compound & space group & case & method & remark & transverse wave speed cT in a polycrystalline solid [km s⁻¹] & θD^el [K] & experiment \\
\hline
zinc blende Sn0.5Ge0.5 & - & - & SevenNet-0 (machine-learned potential) & - & 1.484 & 160.3 & - \\
trigonal InTaScC & No. 156 & ordering with P3m1 symmetry, 17% of pairs unlike & PET-MAD-S 1.6 (machine-learned potential) & - & 2.743 & 354.6 & - \\
orthorhombic B2AlSb3 & No. 20 & - & DFT (PBEsol) & - & 3.168 & 377.1 & - \\
monoclinic V2NbTaO10 & No. 6 & - & DFT (PBEsol) & - & 3.097 & 441.9 & - \\
triclinic Al2GaBN4 & No. 1 & - & PET-MAD-S 1.6 (machine-learned potential) & doubtful: the cells may differ in a second way, such as a distortion that only some of them made, so their differences needn't come from the stated change & 5.410 & 832.7 & - \\
hcp Sr & P63/mmc & - & rev-vdW-DF2 & - & 1.586 & 137.7 & Sr (Fm-3m): transverse speed of sound 1520 m/s; Sr (fcc, Fm-3m): Debye temperature 147 K \\
trigonal AlScCu2O4 & No. 164 & - & DFT (PBE) & - & 3.416 & 502.7 & - \\
LaY3Al8 & C2/m & - & PET-OMat-S (machine-learned potential) & - & 3.671 & 437.6 & - \\
CrB-type RhTh & - & - & r2SCAN meta-GGA & - & 1.357 & 160.6 & - \\
orthorhombic ordered In0.5Al0.5Bi & No. 38 & - & PW91 & - & 1.639 & 176.8 & - \\
FeAsI & Pmn21 & - & r2SCAN meta-GGA & - & 2.947 & 358.8 & - \\
rock salt InN & No. 225 & - & DFT (PBEsol) & - & 3.510 & 499.2 & InN (P63mc): Debye temperature 660 K (298 K) \\
monoclinic Al2GaInO6 & No. 8 & - & DFT (PBEsol) & - & 3.741 & 561.3 & - \\
rhombohedral ordered AlP0.5As0.5 & No. 160 & - & DFT-LDA & - & 3.752 & 449.4 & - \\
zinc-blende SiGe & F-43m & - & PET-MAD-S 1.6 (machine-learned potential) & - & 3.485 & 414.6 & - \\
triclinic Ga4In4P5As3 & No. 1 & - & PET-MAD-S 1.6 (machine-learned potential) & - & 2.740 & 315.3 & - \\
W2IrPt & Pmm2 & - & DFT (PBEsol) & - & 3.057 & 411.4 & - \\
monoclinic TaLuO4 & No. 7 & - & DFT (PBEsol) & - & 2.691 & 390.9 & - \\
face-centered cubic Ag & - & - & DFT-LDA & - & 1.892 & 250.3 & transverse speed of sound 1.677 km/s (298 K), Debye temperature 215 K (representative value) \\
Mg5ZnO6 & Cmmm & - & DFT (PBE) & - & 5.175 & 799.2 & - \\
rock salt CdTe & No. 225 & - & DFT (PBEsol) & - & 1.868 & 208.8 & CdTe (cubic, F-43m): Debye temperature 160 K; CdTe (zincblende, F-43m): transverse speed of sound 1.7 km/s (300 K) \\
wurtzite InP & - & - & LAK & - & 2.527 & 281.4 & InP (F-43m): transverse speed of sound 3.08 km/s; InP (zincblende, F-43m): Debye temperature 321 K (0 K) \\
zinc-blende AlAs & F-43m & - & MACE-MPA-0 (machine-learned potential) & - & 3.123 & 364.1 & Debye temperature 417 K (sphalerite) \\
cubic Au & No. 225 & - & DFT (PBEsol) & - & 1.129 & 148.8 & transverse speed of sound 1200 m/s (293 K, hard drawn), Debye temperature 165 K (fcc, 0 K, calorimetric) \\